| formula | symmetry | system | functional | remark | result | experiment |
|---|---|---|---|---|---|---|
| gaseous AlMe(nPr) | - | name: methyl(propyl)aluminium | ωB97M-V//ωB97X-D3(BJ) | - | weight of Al-centered 3p orbitals in the vertical-ionization hole orbital 44 %; weight of Al-centered 3s orbitals in the vertical-ionization hole orbital 26 %; weight of C-centered 2p orbitals in the vertical-ionization hole orbital 16 %; weight of H-centered 1s orbitals in the vertical-ionization hole orbital 4 %; contribution from outside the free atoms' occupied shells to the orbital emptied by vertical ionisation 6 %; rms radius of the orbital vacated by ionization without geometry relaxation 1.9 Å | - |
| Hf(OiPr)4 adsorbed on β-Si3N4(0001) with 6.0 NH2 and 6.0 NH per nm² | - | coverage 0.67 per nm², intact | r2SCAN+rVV10 | not checked against measurements; counts from the monomer, though the vapour can be largely dimers | adsorption energy, defined as E(adsorbate/surface) − E(surface) − E(free adsorbate) -1.47 eV | - |
| clean Si-Co-Si trilayer-terminated CoSi₂(111) with adsorbed HI | - | coverage 0.91 per nm², intact | r2SCAN+rVV10 | at best metastable, as a reacted form is lower in r2SCAN+rVV10 | shortest bond from adsorbate I to surface Co 2.60 Å; largest change in d(I–H) from the free to the adsorbed molecule 0.045 Å | - |
| alpha-quartz SiO₂ | - | P on the O site, net spin 1 μB at charge 0 and 0 μB at charge -1 | HSE06 | - | offset ΔQ of the potential energy curve minima for charge states 0 and -1 1.82 amu^½ Å; largest atom displacement on changing charge state, 0/-1 0.13 Å | - |
| antipolar Pbca HfO₂ doped with 6.25 cat.% Ce that successively fills adjacent cation planes perpendicular to the b axis of the polar phase | - | stress-free, Hf30Ce2O64 cell | LDA | - | shortest axis of the pseudocubic unit cell 4.980 Å; intermediate pseudo-cubic cell parameter 5.025 Å; maximum pseudocubic lattice parameter 5.196 Å | - |
| H₂O on a Ge(100)-(2×1) slab whose dimer atoms each carry one H | - | coverage 0.78 per nm², intact | r2SCAN+rVV10 | - | energy cost of deforming the surface to its adsorbed geometry 0.01 eV; adsorbate distortion energy 0.00 eV; interaction energy of the deformed adsorbate and surface -0.27 eV; E_ads,nl (nonlocal dispersion part of the adsorption energy) -0.10 eV; change in zero-point energy upon adsorption 0.04 eV; maximum harmonic frequency of the adsorbate 3844 cm⁻¹ | - |
| gas-phase bond fission of CFBr₂I yielding CBr₂I + F | - | - | B2GP-PLYP-D3(BJ)//ωB97X-D3(BJ) | not checked against measurements | BDE(0 K) 4.26 eV | - |
| Ti(C₂H₅)Cl₃ dissociation into TiCl₃ and C₂H₅ on the Al-terminated (110) surface of γ-TiAl | - | - | RPBE//rev-vdW-DF2 | this method puts whole depositions too far uphill; may include the slab's own magnetism | surface reaction energy ΔE, each adsorbate in its own cell 0.07 eV | - |
| amorphous Al2O3 with 7.2 OH per nm² | - | reaction O-H* + MoCl5 → O-MoCl4* + HCl at a full inhibitor layer of hexanethiol (bound by HexSH + OH* → C6H13S* + H2O; 4.5 per nm²), less one molecule per cell,, 1.11 nm² cell | r2SCAN+rVV10 | one patch of a glass that a learned potential made; the slab has a lower form | transition-state H–Cl distance (reacting atoms) 1.49 Å; transition-state Mo–O distance (reacting atoms) 1.91 Å; transition-state O–H distance (reacting atoms) 1.29 Å; transition-state Mo–Cl distance (reacting atoms) 2.66 Å | - |
| LuPt₂Si₂ | I4/mmm, #139 | - | LAK | not checked against measurements; the lattice has imaginary phonons at 295 K in one or more functionals | G/A (ballistic) across (001) 0.715 ×10¹⁵ S/m²; G/A (ballistic) across (100) 0.617 ×10¹⁵ S/m²; G/A (ballistic) across (110) 0.603 ×10¹⁵ S/m²; G/A (ballistic) across (101) 0.647 ×10¹⁵ S/m²; G/A (ballistic) across (111) 0.622 ×10¹⁵ S/m²; orientation-averaged ballistic conductance per unit area 0.663 ×10¹⁵ S/m² | - |
| Al | Fm3̄m, #225 | - | PBEsol | not checked against measurements | λ_ep 0.419; electron–phonon transport coupling parameter 0.341; ω_ln (log-averaged phonon frequency) 24.8 meV | electron–phonon coupling constant = 0.38 (by McMillan's formula, inverted McMillan formula from Tc and the Debye temperature) |
| NiSi | Pnma, #62 | glide by [001] on the (010) slip plane, between atomic planes 1.67 Å apart, axes b < a < c | RPBE on r2SCAN geometries | not checked against measurements | γ_usf with in-plane atomic positions held fixed and relaxation along the plane normal 1662 mJ/m² | - |